First-principles data

Crystal; Symmetry; System; Functional; Remark; Result; experiment
AgPdAu6; I4/mmm, no. 139; -; HSEsol; -; volume 17 Å³/atom; -
HgInBr; F-43m, no. 216; -; LDA; -; energy of formation -0.4 eV/atom; -
Cu2ZnGeSeSTe2; Cm, no. 8; constrained to the Cu2ZnSiSeSTe2 lattice; r²SCAN; -; "mean distance to the nearest neighbour 2.365 Å; mean distance from the Ge site to its 4 nearest neighbours 2.473 Å"; -
Ti2HgCl4; C2/m, no. 12; P = 2 GPa; LDA; -; lowest optical phonon at the zone centre (negative if imaginary) 23.59 cm⁻¹; -
HZO; I-4m2, no. 119; P = 7.5 GPa; r²SCAN; -; "lowest optical phonon at the zone centre (negative if imaginary) 126.0 cm⁻¹; mean lattice thermal conductivity at 300 K 11.19 W/(m K); lattice thermal conductivity across the c axis at 300 K 14.15 W/(m K); lattice thermal conductivity along the c axis at 300 K 5.268 W/(m K); mean lattice thermal conductivity at 300 K with a single isotope of each element 11.25 W/(m K)"; -
Cd4SbAsBr2; I-4, no. 82; constrained to the Cd4SbAsI2 lattice; r²SCAN; without LO-TO splitting; top optical phonon 216 cm-1; -
HfSn3O8; I-42m, no. 121; -; BEEF-vdW; -; volume 12 Å³/atom; -
Ti4Al; I4/m, no. 87; constrained to the Zr4Al lattice; optB88-vdW; -; "density of states within about 0.2 eV of the Fermi level 1.480 states/eV per atom; spin polarisation near the Fermi level 11.16 %; largest spin moment on one atom 0.157 μB"; -
A15 Mo3Pt; -; -; GGA-PBEsol; -; energy of formation -0.1 eV/atom; -
LaCu2Zn2B; P4/mmm, no. 123; -; GGA-PBEsol; -; lowest optical phonon at the zone centre (negative if imaginary) -88.61 cm⁻¹; -
YGaH6; R-3m, no. 166; under biaxial strain of -1% in the (0001) plane; HISS; -; lowest optical phonon at the zone centre (negative if imaginary) -576.5 cm⁻¹; -
Mg2CaBN3; P6_3/mmc, no. 194; under biaxial strain of -1.5% in the (0001) plane; optB88-vdW; -; volume 14 Å³/atom; -
NaBa2AgBr6; R3, no. 146; P = 1 GPa; DD-r2SCANH; -; computed band gap 5.8 eV; -
Lu2OSeF2; R-3m, no. 166; under biaxial strain of -2% in the (11-20) plane; r²SCAN; -; "energy relative to the unstrained cell 8.234 meV/atom; mean in-plane stress, positive in tension -4.670 GPa"; -
Pd3Au; Cmmm; -; GGA-PBEsol; -; "density of states within about 0.2 eV of the Fermi level 1.457 states/eV per atom; Drude plasma energy (mean over directions) 6.334 eV; resistivity times mean free path, ρλ (mean over directions) 5.842 10⁻¹⁶ Ω m²"; -
Ca3Mg; P-6m2; -; HSE06; doubtful; mean Fermi velocity 4.436 10⁵ m/s; -
NbSi3CGe3; Pmm2, no. 25; -; PET-MAD-S 1.6 (machine-learned potential); without LO-TO splitting; top optical phonon 657 cm-1; -
tellurium trioxide; R-3c, no. 167; -; r²SCAN; -; "lowest optical phonon at the zone centre (negative if imaginary) 228.8 cm⁻¹; mean lattice thermal conductivity at 300 K 60.37 W/(m K); lattice thermal conductivity across the c axis at 300 K 51.37 W/(m K); lattice thermal conductivity along the c axis at 300 K 78.38 W/(m K); mean lattice thermal conductivity at 300 K with a single isotope of each element 62.70 W/(m K)"; -
Cd7S2Se3Te2; R3m; -; HSE12s; -; mean electron mass 0.13 m_e; -
Si4C3Ge; Pmm2; +1% biaxial strain in the (001) plane; MS-B86bl; -; volume 13 Å³/atom; -
Sc2Te2S; R-3m, no. 166; -; rVV10; -; lowest optical phonon at the zone centre (negative if imaginary) 53.97 cm⁻¹; -
Mo2IrNi; P4/mmm; -; r2SCAN+rVV10; -; "resistivity times mean free path, ρλ (in the basal plane) 7.915 10⁻¹⁶ Ω m²; resistivity times mean free path, ρλ (along c) 12.07 10⁻¹⁶ Ω m²"; -
Ga2AlP2As; P-3m1, no. 164; P = 6 GPa; HSE03; -; lowest optical phonon at the zone centre (negative if imaginary) 91.46 cm⁻¹; -
TiSnTaS6; P3m1; -; rVV10; -; volume 21 Å³/atom; -
WC-type zirconium monotelluride; -; -; r²SCAN; -; volume 24 Å³/atom; volume = 23.68 Å³/atom (diffraction)
MgHg2BeZn2S6; Cm, no. 8; -; GGA-PBEsol; doubtful; static permittivity 11; -
ScAuPtZn; F-43m; -; r²SCAN; -; volume 17 Å³/atom; -
TaAg2; Cmcm, no. 63; -; HSE06; -; bulk modulus 142 GPa; -
Ta6AlSi; Pm-3, no. 200; -; HSE06; -; density of states within about 0.2 eV of the Fermi level 1.066 states/eV per atom; -
Ta2W4Mo; R-3m, no. 166; +0.8% [0001] uniaxial strain; EAM (force field); without LO-TO splitting; top optical phonon 217 cm-1; -
ZrNbAl4; F-43m, no. 216; -; PBEsol+DMFT; -; computed band gap 0.0 eV; -
Sc4AuIn3; P4/mmm, no. 123; -; HSEsol; -; computed band gap 0.0 eV; -